DFT results

| Formula | Symmetry | Case | Method | Calculated bandgap energy [eV] | experimental value |
|---|---|---|---|---|---|
| ZrPdAuIn | F-43m, No. 216 | -1% biaxial strain in the (111) plane | DFT (LDA) | 0.00 | - |
| β-indium monoselenide | P63/mmc, No. 194 | - | HSE06+D3 | 1.28 | band gap = 1.34 eV (as the energy of the lowest free exciton, at 17 K, by optical absorption, on a single crystal) |
| Sr3C | Cmme, No. 67 | on the lattice of Ba3C | DFT (r2SCAN) | 0.00 | - |
| C6H11NO5 | P1, No. 1 | - | r²SCAN+D3(BJ) | 5.33 | - |